DFT results

r2SCAN+D3(BJ)+SOC gives Ti3Ru2In3 [P-62m] a density of states within about 0.2 eV of the Fermi level of 0.709 states/eV per atom.
r2SCAN+D3(BJ) predicts that Hg4ZnS5 [No. 119] (+1% axial strain in the [100] direction) has a volume of 24 Å³/atom.
r2SCAN gives Pd2CuSn [No. 139] (under biaxial strain of -4.5% in the (010) plane) a volume of 15 Å³/atom.
r2SCAN predicts that IrO2 [P42/mnm] (+3% uniaxial strain along [001]) has a volume of 11 Å³/atom. In the lab, unstrained IrO2 (P42/mnm) shows a volume of 10.68 Å³/atom (diffraction).